| Formula | Symmetry | Case | Theory | V/N [Å³/atom] | observed |
|---|---|---|---|---|---|
| Ca2BiMnO6 (calcium bismuth manganese oxide) | Cmc2_1 | - | DFT-HSE06 | 14.7 | - |
| monocalcium aluminate (CaAl2O4) | P6_3 | - | DFT-r2SCAN | 12.8 | CaAl2O4 (P21/c): volume = 12.76 Å³/atom (diffraction) |
| K2MnGe3O8 | R3m | - | DFT-HSE06 | 13.9 | - |
| perovskite sodium magnesium hydride | - | - | DFT-r2SCAN | 10.9 | volume = 11.39 Å³/atom (diffraction) |
| YCrO3 | Pnma | - | r2SCAN+U | 10.9 | - |
| AgBiSCl2 | Cmcm | - | r2SCAN+rVV10 | 23.7 | volume = 24.02 Å³/atom (diffraction) |
| intermetallic Ti2Mn4Al3 | P-3m1 | spin-unpolarized | DFT-r2SCAN | 12.8 | - |
| Ba2Ir5B4 (barium iridium boride) | Fmmm | - | DFT-r2SCAN | 15.2 | - |
| Sr3Zr2O7 (strontium zirconium oxide) | I4/mmm | - | DFT-r2SCAN | 14.9 | - |
| tetragonal Nb5Ge3 | - | - | DFT-r2SCAN | 16.7 | - |
| Ag3ZrTe4 (silver zirconium telluride) | P-43m | - | r2SCAN+rVV10 | 31.7 | - |
| intermetallic Mn2Al5 | P6_3/mmc | - | DFT-r2SCAN | 14.6 | - |
| ScNi3Ge2 | P63/mmc | - | DFT-r2SCAN | 13.8 | - |
| Mn3SnC (manganese tin carbide) | Pm-3m | - | DFT-r2SCAN | 13.7 | - |
| CaAl2Si2-type BaMg2As2 | - | - | DFT-r2SCAN | 27.0 | - |
| ZrIrAs | Pnma | - | DFT-r2SCAN | 16.6 | - |
| 3R-copper indium oxide | - | - | r2SCAN+rVV10 | 13.5 | volume = 13.60 Å³/atom (diffraction) |
| tetragonal sodium thiophosphate | - | - | r2SCAN+rVV10 | 20.8 | volume = 21.44 Å³/atom (300 K, diffraction) |
| intermetallic MnCuAl2 | P4/mmm | spin-unpolarized | DFT-r2SCAN | 12.5 | - |
| HfZr5N4 (hafnium zirconium nitride) | R-3m | - | DFT-r2SCAN | 14.4 | - |
| NiSc2IrO6 (nickel scandium iridium oxide) | P2_1/c | - | r2SCAN+U | 10.4 | - |
| HfNi2B2 | C2/c | - | DFT-r2SCAN | 10.4 | - |
| Na2Bi4O7 (sodium bismuth oxide) | C2/c | - | DFT-r2SCAN | 19.2 | - |
| Nb2AlB6 (niobium aluminum boride) | P6/mmm | - | DFT-r2SCAN | 9.0 | - |